## ZnBeGe2N4 (space group #82)
r2SCAN results
G: 124 GPa
elastic modulus: 308 GPa

## Ba4Lu3HO7I2 (space group #4)
r2SCAN results
formation energy from the elements: -3.0 eV/atom

## NaLiCuPO4 (space group P62)
HSE06 results
volume: 13 A^3/atom

## La2SnO2 (space group #139)
r²SCAN+rVV10 results
G: 34 GPa
elastic modulus: 85 GPa

## SnMo2O8 (space group #164)
r2SCAN results
magnetic moment per atom: 0.0 μB per atom

## NaScTe2 (space group R-3m)
HSE06 results
calculated Eg^dir: 2.15 eV
bandgap calculated with spin–orbit coupling (SOC): 1.09 eV
observed: band gap = 1.2 eV (powder, optical absorption)

## Mg2ZnBN3 (space group #194)
r2SCAN results
formation energy from the elements: -0.9 eV/atom

## Cu11Sb3 (space group #38)
r2SCAN results
magnetic moment per atom: 0.0 μB per atom

## Ru2Ta3O10 (space group #136), Va_O^{×}
r2SCAN results
total magnetic moment change ΔM upon vacancy formation: 0.00 Bohr magnetons

## Cu2ZnSiSeS3 (space group #8)
r²SCAN, without spin-orbit coupling, over all directions results
me*: 0.23 mₑ

## SrCa2O2(O2) (space group #129)
r2SCAN results
bulk modulus B0: 97 GPa

## Ta2NbW4Re2(110) surface (space group #139)
r2SCAN results
workfunction: 4.8 eV